Calculated properties

compound; symmetry; case; functional; remark; volume [Å³/atom]; lab value
lithium nickel phosphate; No. 148; -; PET-OMat-S (machine-learned potential); -; 11.3; LiNiPO4 (Pnma): volume = 9.81 Å³/atom (diffraction)
simple cubic bismuth; No. 221; -; PET-MAD-S 1.6 (machine-learned potential); -; 34.5; Bi (R-3m): volume = 35.07 Å³/atom (78 K, diffraction)
SbB2N3; P-6m2; -; PBE+D3(BJ); -; 12.0; -
BiNiRe; No. 216; -; rSCAN; doubtful; 19.0; -
GaIn4P2As3; No. 44; ε_biax = +2% in the (100) plane; DFT-PBE; -; 27.9; -
perovskite lanthanum titanium trioxide; No. 62; ε_biax = -1.5% in the (001) plane; DFT-PBEsol; -; 11.9; unstrained LaTiO3 (Pnma): volume = 12.52 Å³/atom (diffraction)
Al3P2As; No. 21; ε_biax = +0.8% in the (001) plane; GFN1-xTB (tight binding); -; 21.6; -
InGa2Al3N6; P3m1; -1% uniaxial strain along [0001]; PET-MAD-S 1.6+D3(BJ) (machine-learned potential); -; 11.4; -
InBAsSb; No. 25; ε_biax = +1% in the (001) plane; RPBE; -; 24.4; -
PtPdSi2; Pmn21; +1.2% uniaxial strain along [100]; DFT-PBEsol; -; 14.7; -
Cd3SeTe2; Imm2; +1.5% biaxial strain in the (001) plane; bond-order (force field); -; 32.1; -
InSc2YN4; No. 139; uniaxial strain ε = +1.5% along [100]; PET-MAD-S 1.6 (machine-learned potential); -; 12.7; -
AlRu2Ta; No. 123; -; DFT-PBEsol; -; 14.5; -
NiPtFe6; No. 123; -; DFT-PBEsol; -; 11.8; -
MoTi5N6; No. 12; uniaxial strain ε = -2.4% along [001]; DFT-PBEsol; -; 9.3; -
BiSb3SeTe5; No. 8; ε_biax = -1.2% in the (100) plane; MACE-MPA-0+D3(BJ) (machine-learned potential); -; 31.0; -